First-principles data

compound & space group & case & functional & V/N [Å3/atom] & observed \\
\hline
Ag3Sb11 & Cm, #8 & - & r2SCAN+rVV10 & 33 & - \\
Rb2LiInBr2Cl4 & P-1, #2 & - & MACE-MPA-0 (machine-learned potential) & 31 & - \\
Mg2HfRh4In & P4/mmm & - & r2SCAN meta-GGA & 16 & - \\
CuS & F-43m & - & r2SCAN meta-GGA & 17 & CuS (P63/mmc): volume = 17.04 Å³/atom (diffraction) \\
Al3GaSb2Bi2 & Fmm2 & -2% uniaxial strain along [010] & r2SCAN meta-GGA & 30 & - \\
B4PAsSb2 & Pmm2 & - & PET-MAD-S 1.6 (machine-learned potential) & 15 & - \\
In3Al4P7 & R3m, #160 & uniaxial strain ε = +1.2% along [1-100] & PBEsol+D3(BJ) & 22 & - \\
K2ScSbTe4 & P2/m, #10 & - & DFT (PBEsol) & 33 & - \\
Ta3Ge5As & C2, #5 & - & DFT-LDA & 16 & - \\
ordered PbS0.4Se0.6 & I4/mmm, #139 & biaxially strained by +1.5% in the (001) plane & AM05 & 28 & - \\
SrPd2SiAs & I4mm, #107 & - & HSE06 hybrid DFT & 19 & - \\
Zr2NbIn & P4/mmm & - & r2SCAN meta-GGA & 21 & - \\